First-principles data

Formula, Space group, Case, Functional, Remark, Result, lab value
cubic Au7Pb, Fm-3m, -, WC, doubtful, mean density of states in a window of roughly ±0.2 eV centred on EF 0.334 states/eV per atom; Hill shear modulus 25.66 GPa; Young's modulus (Voigt–Reuss–Hill average) 73.09 GPa; polycrystalline transverse sound velocity 1.191 km/s; Debye temperature from elastic wave velocities 153.1 K, -
cubic TaZn7, Fm-3m, -, OFR2, -, mean density of states in a window of roughly ±0.2 eV centred on EF 0.274 states/eV per atom, -
tetragonal PtPd3Co4, I4/mmm, -, DFT (LDA), -, mean density of states in a window of roughly ±0.2 eV centred on EF 1.205 states/eV per atom; spin polarization P close to the Fermi level -73.70 %; maximum local spin moment 1.800 μB, -
monoclinic Mo5Cr, C2/m, -, DFT-PBEsol, -, mean density of states in a window of roughly ±0.2 eV centred on EF 0.650 states/eV per atom, -
orthorhombic IrCo2Cu2Al, Imm2, P = 12 GPa, DFT-HSE06, -, mean density of states in a window of roughly ±0.2 eV centred on EF 0.246 states/eV per atom; spin polarization P close to the Fermi level -4.28 %; maximum local spin moment 2.154 μB, -
rhombohedral Ti5Si, R32, P = 5 GPa, rSCAN, -, mean density of states in a window of roughly ±0.2 eV centred on EF 0.796 states/eV per atom, -
rhombohedral Co2Pt3, R-3m, -, DFT-PBEsol, -, mean density of states in a window of roughly ±0.2 eV centred on EF 1.181 states/eV per atom; spin polarization P close to the Fermi level -32.13 %; maximum local spin moment 1.809 μB, -
tetragonal TiNbTe, P4/nmm, -, SOGGA, -, mean density of states in a window of roughly ±0.2 eV centred on EF 0.822 states/eV per atom, -
tetragonal WRh2Al, P4/mmm, -, DFT (LDA), -, mean density of states in a window of roughly ±0.2 eV centred on EF 0.301 states/eV per atom; mean Fermi velocity ⟨vF⟩ 6.151 10⁵ m/s; Hill shear modulus 153.4 GPa; Young's modulus (Voigt–Reuss–Hill average) 388.5 GPa; single-crystal elastic constant C11 526.6 GPa; single-crystal elastic constant C12 119.0 GPa, -
tetragonal TaVPd, P4mm, -, WC, -, mean density of states in a window of roughly ±0.2 eV centred on EF 0.931 states/eV per atom, -
CoCu, P3m1, at 2 GPa, WC, -, mean density of states in a window of roughly ±0.2 eV centred on EF 0.627 states/eV per atom; mean Fermi velocity ⟨vF⟩ 4.156 10⁵ m/s; spin polarization P close to the Fermi level -46.56 %; maximum local spin moment 1.584 μB, -
orthorhombic Y4Co3Zn, Pmm2, "(010) biaxial strain, ε = +0.5%", DFT-PBEsol, -, "mean density of states in a window of roughly ±0.2 eV centred on EF 1.037 states/eV per atom; spin polarization P close to the Fermi level -23.37 %; maximum local spin moment 0.757 μB; strain energy per atom 0.205 meV/atom; average in-plane normal stress (+ tensile, − compressive) 0.387 GPa", -
hexagonal Ti4AuC2As, P-6m2, -, vdW-DF-cx, -, mean density of states in a window of roughly ±0.2 eV centred on EF 0.730 states/eV per atom, -
trigonal Ni2Sn3, P-3m1, in the unit cell of Ni2In3, DFT-r2SCAN, -, mean density of states in a window of roughly ±0.2 eV centred on EF 0.476 states/eV per atom, -
YbMn2Ge2, I4/mmm, -, LDA+SOC, not the ground state; 4f moments left out, mean density of states in a window of roughly ±0.2 eV centred on EF 0.738 states/eV per atom; maximum local spin moment 2.342 μB; maximum on-site orbital magnetic moment (absolute value) 0.023 μB, "ordered moment = 3.03 μB (for Mn, at 10 K, by neutron diffraction, on a powder)"
tetragonal HfVRuNi, P4mm, in the unit cell of HfTiRuNi, DFT-PBEsol, -, mean density of states in a window of roughly ±0.2 eV centred on EF 1.098 states/eV per atom; mean Fermi velocity ⟨vF⟩ 2.096 10⁵ m/s; spin polarization P close to the Fermi level -3.40 %; maximum local spin moment 0.553 μB, -